Hg2MgSTe2 (Imm2), +2% uniaxial strain along [100]; MACE-MPA-0 (machine-learned potential) (remark: without LO-TO splitting); highest zone-center phonon 258 cm⁻¹
HfZr2SnO8 (P-4m2); MACE-MPA-0 (machine-learned potential) (remark: without LO-TO splitting); highest zone-center phonon 640 cm⁻¹
Ga3PAsSb (Cm, #8); PET-OMat-S (machine-learned potential) (remark: without LO-TO splitting); highest zone-center phonon 329 cm⁻¹
In2YAlN4 (Cm, #8); DFT-PBE (remark: without LO-TO splitting); highest zone-center phonon 640 cm⁻¹
gamma-indium monoselenide (R3m, #160), -3% uniaxial strain along [0001], other dimensions held; SevenNet-0+D3(BJ) (machine-learned potential) (remark: without LO-TO splitting); highest zone-center phonon 240 cm⁻¹; vs observed: unstrained InSe (gamma (layered), R3m): highest zone-centre phonon 227 cm⁻¹ (Raman)
BaSc2NbO6 (R32, #155); SevenNet-l3i5 (machine-learned potential) (remark: without LO-TO splitting); highest zone-center phonon 696 cm⁻¹
CuZn3Sn2 (Pmm2); DFT (LDA) (remark: without LO-TO splitting); highest zone-center phonon 249 cm⁻¹
zinc-blende silicon carbide, +1% biaxial strain in the (111) plane; DFT-PBEsol (remark: without LO-TO splitting); highest zone-center phonon 780 cm⁻¹; vs observed: unstrained SiC (3C (zinc blende), F-43m): highest zone-centre phonon 797.5 cm⁻¹ (292 K, FTIR reflectance)
InB7N8 (Cmm2, #35); GFN1-xTB (tight binding) (remark: doubtful: it relaxed to a cell whose proportions differ from the given one's by over 8%; without LO-TO splitting); highest zone-center phonon 1427 cm⁻¹
In2PAs (P3m1, #156), +3% biaxial strain in the (0001) plane; PET-OMat-S+D3(BJ) (machine-learned potential) (remark: without LO-TO splitting); highest zone-center phonon 307 cm⁻¹
Sn2SH2 (C2/m, #12); rev-vdW-DF2 (remark: without LO-TO splitting); highest zone-center phonon 1244 cm⁻¹
HfPtS4 (P2/m), +1% biaxial strain in the (100) plane; vdW-DF-C09 (remark: without LO-TO splitting); highest zone-center phonon 347 cm⁻¹
LaMg2Al3 (P6/mmm, #191); DFT-PBEsol (remark: without LO-TO splitting); highest zone-center phonon 362 cm⁻¹
zinc metasilicate (C2/m, #12); MACE-MPA-0+D3(BJ) (machine-learned potential) (remark: without LO-TO splitting); highest zone-center phonon 966 cm⁻¹
IrSn2 (Fm-3m, #225), at 1 GPa; SevenNet-l3i5 (machine-learned potential) (remark: without LO-TO splitting); highest zone-center phonon 96 cm⁻¹
Mg4SeTe3 (P-4m2, #115); MACE-MPA-0 (machine-learned potential) (remark: without LO-TO splitting); highest zone-center phonon 274 cm⁻¹
ScAlN2 (R-3m, #166); DFT-PBEsol (remark: without LO-TO splitting); highest zone-center phonon 681 cm⁻¹
titanium nitride (Fm-3m, #225), on the lattice of HfN; DFT-r2SCAN (remark: without LO-TO splitting); highest zone-center phonon 317 cm⁻¹
rock-salt cesium fluoride; PBEsol+D3 (remark: without LO-TO splitting); highest zone-center phonon 122 cm⁻¹; vs observed: CsF (Fm-3m): highest zone-centre phonon 127 cm⁻¹ (film, far-infrared transmission)
Sb2Te2S (R3m, #160); PBE+D3(BJ) (remark: without LO-TO splitting); highest zone-center phonon 209 cm⁻¹
BaCaHfTiO6 (I-4); MACE-MPA-0 (machine-learned potential) (remark: without LO-TO splitting); highest zone-center phonon 769 cm⁻¹
PdSeS (P21/c, #14), +1% uniaxial strain along [001], other dimensions held; r2SCAN+rVV10 (remark: without LO-TO splitting); highest zone-center phonon 444 cm⁻¹
SrCaPI (P4/mmm, #123); WC (remark: without LO-TO splitting); highest zone-center phonon 210 cm⁻¹
SnBeS2 (P-6m2); rVV10 (remark: without LO-TO splitting); highest zone-center phonon 623 cm⁻¹
barium aluminum niobate (P4/mmm, #123); MACE-MPA-0 (machine-learned potential) (remark: without LO-TO splitting); highest zone-center phonon 631 cm⁻¹
Hf2Zr3O10 (I4/mmm); MACE-MPA-0 (machine-learned potential) (remark: without LO-TO splitting); highest zone-center phonon 690 cm⁻¹
Ir4SiGe3 (R3); DFT-r2SCAN (remark: without LO-TO splitting); highest zone-center phonon 289 cm⁻¹
AuInSe2 (P3m1, #156); MACE-MPA-0 (machine-learned potential) (remark: without LO-TO splitting); highest zone-center phonon 183 cm⁻¹
Pb2Hg2S3Se (P3m1, #156); PET-OMat-S (machine-learned potential) (remark: without LO-TO splitting); highest zone-center phonon 245 cm⁻¹
MgGaAlSe4 (I-4, #82), at 2 GPa; DFT-PBEsol (remark: without LO-TO splitting); highest zone-center phonon 380 cm⁻¹
CdZn3S2Se2 (P3m1, #156), on the lattice of MgZn3S2Se2; DFT-r2SCAN (remark: without LO-TO splitting); highest zone-center phonon 334 cm⁻¹
In3PAsSb (P3m1, #156); PET-MAD-S 1.6 (machine-learned potential) (remark: without LO-TO splitting); highest zone-center phonon 300 cm⁻¹